ZrAg5 (space group Cmmm), on the lattice of ZrPd5 by DFT-PBEsol (remark: without LO-TO splitting) → maximum zone-center phonon frequency (no LO-TO splitting) 233 1/cm
Sn3WHf2 (space group #166) by DFT-PBEsol (remark: without LO-TO splitting) → maximum zone-center phonon frequency (no LO-TO splitting) 301 1/cm
RhAu2Sc3 (space group #123) by DFT-PBEsol (remark: without LO-TO splitting) → maximum zone-center phonon frequency (no LO-TO splitting) 256 1/cm
Pd4HfLu3 (space group #8), +1.6% strain applied along the [001] axis by PET-OMat-S (machine-learned potential) (remark: without LO-TO splitting) → maximum zone-center phonon frequency (no LO-TO splitting) 151 1/cm
AuLuSi (space group #186) by DFT-HSE06 (remark: without LO-TO splitting) → maximum zone-center phonon frequency (no LO-TO splitting) 301 1/cm
PdNi3 (space group #221), using the Ni3Fe cell parameters by DFT-PBEsol (remark: without LO-TO splitting) → maximum zone-center phonon frequency (no LO-TO splitting) 333 1/cm
AlAgSe2 (space group #115) by DFT-PBEsol (remark: without LO-TO splitting) → maximum zone-center phonon frequency (no LO-TO splitting) 385 1/cm
stannite-type InMn2CuSe4 (space group #121), -2.25% biaxial strain in (001), no Poisson relaxation by DFT-r2SCAN (remark: without LO-TO splitting) → maximum zone-center phonon frequency (no LO-TO splitting) 247 1/cm
GaYH6 (space group #166), +2% biaxial strain in (0001), no Poisson relaxation by PET-OMAD-S (machine-learned potential) (remark: without LO-TO splitting) → maximum zone-center phonon frequency (no LO-TO splitting) 1530 1/cm
Sc2HfN (space group Immm), -1.2% biaxial strain in the (001) plane by PET-OMat-S (machine-learned potential) (remark: without LO-TO splitting) → maximum zone-center phonon frequency (no LO-TO splitting) 500 1/cm
Fr2AgGaF6 (space group Fm-3m), +1.5% biaxial strain in the (111) plane by DFT-PBEsol (remark: without LO-TO splitting) → maximum zone-center phonon frequency (no LO-TO splitting) 477 1/cm
Mo5Ta (space group #65), +2% biaxial strain in (001), no Poisson relaxation by EAM (force field) (remark: without LO-TO splitting) → maximum zone-center phonon frequency (no LO-TO splitting) 259 1/cm
tau-MnAl (space group P4/mmm), +0.5% uniaxial strain along [100] by HISS (remark: doubtful; without LO-TO splitting) → maximum zone-center phonon frequency (no LO-TO splitting) 269 1/cm
InBiCl6 (space group P312) by HSE06+D3 (remark: without LO-TO splitting) → maximum zone-center phonon frequency (no LO-TO splitting) 266 1/cm
Zr2BiNaO6 (space group #146) by SevenNet-0 (machine-learned potential) (remark: without LO-TO splitting) → maximum zone-center phonon frequency (no LO-TO splitting) 733 1/cm
AgBaSi2P3 (space group #11) by DFT-PBEsol (remark: without LO-TO splitting) → maximum zone-center phonon frequency (no LO-TO splitting) 495 1/cm
CaMg2BN3 (space group #194), biaxial ε_∥ = -0.5%, (0001) plane by DFT-HSE06 (remark: without LO-TO splitting) → maximum zone-center phonon frequency (no LO-TO splitting) 1832 1/cm
Cu2ZnGeTe3S (space group Cm), +1.2% uniaxial strain along [010] by PET-OMAD-S (machine-learned potential) (remark: without LO-TO splitting) → maximum zone-center phonon frequency (no LO-TO splitting) 304 1/cm
AsSeF (space group P21/m) by r²SCAN+D3(BJ) (remark: without LO-TO splitting) → maximum zone-center phonon frequency (no LO-TO splitting) 591 1/cm
Ba2LaTaO6 (space group R-3) by DFT-PBEsol (remark: without LO-TO splitting) → maximum zone-center phonon frequency (no LO-TO splitting) 773 1/cm
Al3NP2 (space group #156), at a pressure of 10 GPa by DFT-r2SCAN (remark: without LO-TO splitting) → maximum zone-center phonon frequency (no LO-TO splitting) 742 1/cm
CaF2 (space group #136) by DFT-r2SCAN (remark: without LO-TO splitting) → maximum zone-center phonon frequency (no LO-TO splitting) 435 1/cm; vs measured: CaF2 (fluorite, Fm-3m): highest zone-centre phonon 320 cm⁻¹ (Raman spectroscopy)
Cd5Hg3S8 (space group P3m1), -1% biaxial strain in the (0001) plane by PET-MAD-S 1.6+D3(BJ) (machine-learned potential) (remark: without LO-TO splitting) → maximum zone-center phonon frequency (no LO-TO splitting) 307 1/cm
Al5MoTi2 (space group #47) by HSE12s (remark: without LO-TO splitting) → maximum zone-center phonon frequency (no LO-TO splitting) 371 1/cm